Computed values

## ZrWNb2N4 [P3m1]
LDA results
calculated E$_{gap}$: 0.00 eV

## Cu$_2$SnCl$_6$ (copper tin chloride) [R3, #146], under biaxial strain of +1.5% in the (0001) plane
RS-DDH results
calculated E$_{gap}$: 2.59 eV

## SnNb$_2$O$_6$ (tin niobium oxide) [C2/c, #15], under biaxial strain of -3% in the (001) plane
r2SCAN+D3(BJ)-ATM results
calculated E$_{gap}$: 1.85 eV
measured: unstrained SnNb2O6 (C2/c): optical gap = 2.33 eV (roughly, with about 2.45 eV in most powders from a flux, at an unstated temperature, by diffuse reflectance)

## Ti$_3$TeSe [Cmcm, #63]
HSE12 results
calculated E$_{gap}$: 0.00 eV